Simulation summary

compound	symmetry	functional	remark	result	experimental value
CaFe2Si2	I4/mmm	r2SCAN	-	max. atomic moment 2.35 μB; magnetization 0.00 T; Fermi-level spin polarization magnitude 0.00 %; energy gain of the FM state over the most stable alternative spin configuration -7 meV per magnetic atom	-
BaGdCuO2(BO3)	P4bm	r2SCAN	the magnetic order is undecided	max. atomic moment 6.90 μB; magnetization 0.00 T; energy gain of the FM state over the most stable alternative spin configuration -40 meV per magnetic atom	-
MnSb<sub>2</sub>	I4/mcm, No. 140	r2SCAN	-	max. atomic moment 3.89 μB; magnetization 0.00 T; Fermi-level spin polarization magnitude 0.00 %; energy gain of the FM state over the most stable alternative spin configuration -63 meV per magnetic atom	MnSb2 (Pnnm): ordered moment = 2.7 μB (for Mn, 4 K, powder neutron diffraction)
W<sub>2</sub>Fe<sub>3</sub>P	P6<sub>3</sub>/mmc, No. 194	PBEsol	the magnetic order is undecided	max. atomic moment 0.71 μB; magnetization 0.36 T; Fermi-level spin polarization magnitude 36 %; energy gain of the FM state over the most stable alternative spin configuration 1 meV per magnetic atom	-
pyrochlore Tm<sub>2</sub>Mn<sub>2</sub>O<sub>7</sub>	-	r2SCAN	4f moments left out	max. atomic moment 2.57 μB; magnetization 0.59 T; energy gain of the FM state over the most stable alternative spin configuration 1 meV per magnetic atom	saturation moment per atom = 0.8636 μB (powder, 5 K, magnetization versus field)
DyYFe<sub>4</sub>	F-43m, No. 216	r2SCAN	4f moments left out	max. atomic moment 2.56 μB; magnetization 0.89 T; Fermi-level spin polarization magnitude 75 %; energy gain of the FM state over the most stable alternative spin configuration 77 meV per magnetic atom	-
wolframite-type NiMoO<sub>4</sub>	P2/c, No. 13	r²SCAN+U	-	max. atomic moment 1.69 μB; magnetization 0.00 T; energy gain of the FM state over the most stable alternative spin configuration -10 meV per magnetic atom	NiMoO4 (C2/m): ordered moment = 1.62 μB (for Ni, 1.5 K, neutron powder diffraction)
Mg<sub>4</sub>MnTiO<sub>8</sub>	P2/m, No. 10	r²SCAN+U	-	max. atomic moment 2.55 μB; magnetization 0.00 T; energy gain of the FM state over the most stable alternative spin configuration -6 meV per magnetic atom	-
Gd2MgO4	Pnma	r2SCAN	-	max. atomic moment 6.85 μB; magnetization 0.00 T; energy gain of the FM state over the most stable alternative spin configuration -4 meV per magnetic atom	-
Ca<sub>2</sub>VO<sub>4</sub>	I4/mmm, No. 139	r2SCAN	the magnetic order is undecided	max. atomic moment 0.76 μB; magnetization 0.14 T; Fermi-level spin polarization magnitude 91 %; energy gain of the FM state over the most stable alternative spin configuration 0.0 meV per magnetic atom	-
MgNbFe<sub>4</sub>	F-43m, No. 216	r2SCAN	-	max. atomic moment 2.36 μB; magnetization 1.03 T; Fermi-level spin polarization magnitude 41 %	-
FeSn<sub>3</sub>	Cmce, No. 64	r2SCAN	-	max. atomic moment 2.48 μB; magnetization 0.29 T; Fermi-level spin polarization magnitude 7 %; energy gain of the FM state over the most stable alternative spin configuration 5 meV per magnetic atom	-